DFT results

We ran MACE-MPA-0 (machine-learned potential) on V5MnFe4 (space group P4/mmm, tetragonal) and found that its ΔH_f is -0.17 eV/atom.
When Ta6C (space group P-31m, trigonal) is calculated with MS-PBEl, the V/N is 16.5 Å^3/atom.
We ran DFT (r2SCAN) on Sn7S2Se2Te3 (space group R-3m, rhombohedral) and found that its density is 5.992 g/cm^3, its average nearest-neighbor distance is 3.018 angstrom, its a-axis lattice constant is 4.326 angstrom, its cell parameter along the c axis is 73.67 angstrom and its average nearest-neighbor distance at the 6-coordinate Sn site is 3.055 angstrom.
We ran DFT (PBEsol) on Ni2MnSb (space group Pm-3m, cubic) (-1.2% biaxial strain in the (001) plane) and found that its total magnetic moment per atom is 1.05 μB/atom. As measured, unstrained Ni2MnSb (L21, Fm-3m) has a saturation moment per atom of 0.88 μB (spontaneous magnetisation at 4.2 or 5 K).
When Pt3CuAl4 (space group Pmmm) is calculated with MS-PBEl (remark: doubtful: it includes the strain energy of another functional's geometry), the ΔH_f is -0.87 eV/atom.
We ran DFT (PBEsol) on La2CoPt3Ge4 (space group P-4m2) (spins ferromagnetic) and found that its total magnetic moment per atom is 0.11 μB/atom.
When InCu5 (space group P-3m1, trigonal) (on the lattice of AgCu5) is calculated with TM, the average DOS within approximately ±0.2 eV of the Fermi level is 0.278 states/eV per atom.
We ran MACE-MPA-0 (machine-learned potential) on CoAl6Ge2 (space group P-62m, hexagonal) (P-62m order with 42% unlike pairs) and found that its V/N is 16.6 Å^3/atom.
When CoPd2PtTe6 (space group R-3, rhombohedral) is calculated with MACE-MPA-0 (machine-learned potential), the elastic stiffness c44 is 19.22 GPa, the Poisson's ratio (Hill) is 0.358, the speed of sound (longitudinal, polycrystalline) is 3.323 km/s, the S-wave velocity of the polycrystalline material is 1.562 km/s and the θ_D from elastic constants is 182.2 K.
We ran DFT (PBEsol) on Si2GeC3 (space group Cm, monoclinic) and found that its directionally averaged hole effective mass (harmonic mean) is 0.618 m_e.
We ran hybrid DFT (HSE06) on zinc-blende CdS (space group F-43m, cubic) and found that its average electron effective mass is 0.17 m_e. As measured, CdS (wurtzite, zincblende) has an electron mass of 0.21 m_e (300 K).
We ran DFT (LDA) on K2AgMnBr6 (space group C2/m, monoclinic) (spins ferromagnetic) and found that its total magnetic moment per atom is 0.40 μB/atom.
When HfTaSeTe3 (space group Pm) (-1% biaxial strain in the (001) plane) is calculated with rVV10, the average DOS within approximately ±0.2 eV of the Fermi level is 0.492 states/eV per atom, the strain energy is 1.751 meV atom⁻¹ and the mean biaxial stress (tension positive) is -1.040 GPa.
When D019 Fe3Ge (space group P6_3/mmc, hexagonal) (+2.4% uniaxial strain along [0001]) is calculated with r2SCAN+SOC, the average DOS within approximately ±0.2 eV of the Fermi level is 0.537 states/eV per atom, the largest single-site spin moment (m_max) is 2.531 Bohr magnetons and the maximum on-site orbital magnetic moment (absolute value) is 0.051 Bohr magnetons. Experimentally, unstrained Fe3Ge (hexagonal kagome, Mn3Sn type, P63/mmc) has an ordered moment of 2 μB (for Fe).
When ZrSn2S4Se2 (space group Cm, monoclinic) (+2.4% uniaxial strain along [010]) is calculated with rev-vdW-DF2 (remark: doubtful: the gap is so narrow that the bands may be inverted), the average electron effective mass is 0.47 m_e.
When LiAg3 (space group Pm-3m, cubic) is calculated with vdW-DF-cx, the computed E_gap is 0.00 eV.